At the r2SCAN+D3(BJ)-ATM level, Sb replacing Ge (Sb<sub>Ge</sub>) (4-fold site) in tetragonal Sr<sub>2</sub>ScIr<sub>4</sub>Ge<sub>3</sub> (P-4m2) (sublattice concentration 1/12) shows a density of states N(E) averaged over approximately E<sub>F</sub> ± 0.4 eV of 0.344 states/eV per atom.
At the r2SCAN level, Hg replacing Ga (Hg<sub>Ga</sub>) in tetragonal HfTi<sub>2</sub>Ga<sub>2</sub> (P4/mbm) (6.25% Hg-doped) (remark: doubtful: the cells may differ in a second way, such as a distortion that only some of them made, so their differences needn't come from the stated change) shows a lattice parameter a of 7.268 Å, a lattice parameter c of 3.258 Å, an average distance from the dopant site to its 11 nearest neighbors of 2.896 Å and a change in average atomic volume of 0.758 %.
At the PBEsol level, ScGa2F9 (P-3m1) shows a static ε<sub>r</sub> of 6.8.
According to rVV10, In substituting for Sn (site 1 of 2) in Ta2Sn3Se10 (P-1) (1 in 6) has a density of states N(E) averaged over approximately E<sub>F</sub> ± 0.4 eV of 0.340 states/eV per atom.
According to HSE06, Pd replacing Ge (Pd<sub>Ge</sub>) in scheelite-type zirconium germanate (sublattice concentration 1/4) has a lattice parameter c of 10.48 Å, an average distance from the dopant site to its 4 nearest neighbors of 1.950 Å and a change in average atomic volume of 1.050 %.
According to r2SCAN, In substituting for Cu in spinel GeCu2O4 (I41/amd) (1 in 8) (remark: doubtful: the moment doesn't fit the electron count, so bands are partly filled on this k-mesh) has a net spin magnetisation per cell of 0.632 Bohr magnetons and a max. atomic spin moment m<sub>s</sub> of 0.691 Bohr magnetons.
In experiments on NbO2 (I41/a), the volume is 11.71 Å³/atom (diffraction). According to SevenNet-0 (machine-learned potential), monoclinic niobium dioxide (P2<sub>1</sub>/c) has a mean atomic volume of 12.2 Å³ per atom.
According to PBEsol, Pb replacing Si (Pb<sub>Si</sub>) in high-pressure clinoenstatite (magnesium metasilicate) (sublattice concentration 1/8) has a substitutional energy of 7.30 eV.
At the HSE12 level, a thin film exposing the (110) face of WIr (~8 Å slab cut parallel to the {100} planes of the cubic parent structure) shows an electron work function of 4.93 eV.
At the r2SCAN level, the neutral P vacancy (V<sub>P</sub>) (next to 1 Ga and 3 In) in monoclinic ordered In<sub>0.5</sub>Ga<sub>0.25</sub>Al<sub>0.25</sub>P (Pc) (vs. pure elements, 32 atoms/cell) shows a ΔE<sub>f</sub> of 2.47 eV.
At the r2SCAN level, As substituting for Te (site 2 of 4) in Cd5ZnSe2Te4 (P3m1) (1 in 16) shows a lattice parameter a of 4.458 Å, a lattice parameter c of 22.02 Å, an average distance from the dopant site to its 4 nearest neighbors of 2.546 Å and a change in average atomic volume of -1.067 %.
At the r2SCAN+D3(BJ) level, SrCu3 (R-3m) shows a density of states N(E) averaged over approximately E<sub>F</sub> ± 0.2 eV of 0.363 states/eV per atom and a mean magnitude of the group velocity on the Fermi surface of 6.902 10⁵ m/s.
In the lab, undoped Ca2Nb2O7 (phase not stated) shows a band gap of 4.3 eV (powder). According to evGW0@r2SCAN, Ag substituting for Ca in Ca2Nb2O7 (Fd-3m) (1 in 8) (remark: doubtful) has a computed largest E<sub>g</sub> near the Fermi energy of 2.175 eV.
According to HSE06, orthorhombic BiGaO<sub>3</sub>(010) (Pmc2<sub>1</sub>) (film thickness 17.6 Å) has an ionization potential of 5.97 eV.
According to rigid-ion Morse (force field), the (100) surface of Ca4ZnO5 (I4) (11.0 Å film) has a surface energy per unit area of 1.05 J/m^2.
At the TM level, tetragonal Rh<sub>8</sub>Pt(100) (I4/mmm) (film thickness 8.1 Å) shows a density of states N(E) averaged over approximately E<sub>F</sub> ± 0.2 eV of 1.718 states/eV per atom.
At the r2SCAN level, neutral aluminum on the samarium site in SmZn2Al2 (I4/mmm, tetragonal) (25-atom cell) (remark: not the ground state) shows a density of states N(E) averaged over approximately E<sub>F</sub> ± 0.4 eV of 0.827 states/eV per atom, a spin polarization near the Fermi level of 58.33 %, a net spin magnetisation per cell of 22.95 Bohr magnetons and a max. atomic spin moment m<sub>s</sub> of 5.617 Bohr magnetons.
At the SevenNet-l3i5 (machine-learned potential) level, orthorhombic NiPt<sub>7</sub>Cu (Imm2) shows a mean atomic volume of 14.8 Å³ per atom.
At the PBEsol level, monoclinic V<sub>2</sub>CuGa(010) (P2<sub>1</sub>/m) (film thickness 4.7 Å) shows an electron work function of 4.09 eV.
According to PBEsol, a neutral K vacancy (next to 2 Cs, 4 Cu, 5 K and 4 P) in CsK3Cu2P2 (Pm) (32-atom cell, from the pure elements) has a ΔE<sub>f</sub> of 0.82 eV.
According to MACE-MPA-0 (machine-learned potential), cubic LaFeF<sub>6</sub>(001) (Fm-3m) (film thickness 12.8 Å) has a surface energy per unit area of 0.64 J/m^2.
At the PET-OMat-S (machine-learned potential) level, cubic YAgCuIn(110) (F-43m) (film thickness 4.8 Å) shows a surface energy per unit area of 0.94 J/m^2.
According to HSE06, tetragonal LaCoSb<sub>2</sub>(101) (P4/nmm) (film thickness 4.0 Å) has a net spin moment of 0.53 Bohr magnetons per atom.
According to HSE06, rhombohedral InBiO<sub>2</sub> (R-3m) has a density of states N(E) averaged over approximately E<sub>F</sub> ± 0.2 eV of 0.119 states/eV per atom.
At the mBEEF level, S replacing Te (S<sub>Te</sub>) in rhombohedral nickel(II) telluride (R3m) (sublattice concentration 1/15) shows a density of states N(E) averaged over approximately E<sub>F</sub> ± 0.4 eV of 0.523 states/eV per atom.
At the PET-MAD-S 1.6 (machine-learned potential) level, tetragonal LaPdGeN (P4/nmm) shows a G<sub>VRH</sub> of 46.61 GPa, a VRH-averaged elastic modulus E of 123.3 GPa, a c<sub>11</sub> of 144.4 GPa, a c<sub>12</sub> of 88.55 GPa, a c<sub>13</sub> of 95.67 GPa and a c<sub>33</sub> of 217.8 GPa.
At the rev-vdW-DF2 level, monoclinic MoReS<sub>4</sub> (Pc) shows a density of states N(E) averaged over approximately E<sub>F</sub> ± 0.4 eV of 0.478 states/eV per atom.
At the PBEsol level, orthorhombic ordered RbI<sub>1.75</sub>Cl<sub>0.25</sub> (Amm2) shows a mean atomic volume of 46.7 Å³ per atom.
According to r2SCAN+rVV10, tetragonal Ti<sub>2</sub>CoPd(110) (P4/mmm) (film thickness 5.9 Å) (remark: doubtful) has an electron work function of 4.11 eV.
At the PET-OMat-S (machine-learned potential) level, monoclinic ordered BaMnRhAs<sub>1.5</sub>P<sub>0.5</sub> (C2) shows a compression modulus of 47 GPa.
According to r2SCAN, the (001) surface of InAlPSb (P21/m) (9.7 Å film) has a mean NN distance of 2.552 Å, a height difference between the highest and lowest nuclei in the film of 6.992 Å and a min. internuclear distance of 2.377 Å.
According to HISS, the neutral Ge vacancy (V<sub>Ge</sub>) in tetragonal ScNbGe (I4/mmm) (periodic cell with 30 atoms) has a density of states N(E) averaged over approximately E<sub>F</sub> ± 0.4 eV of 0.635 states/eV per atom.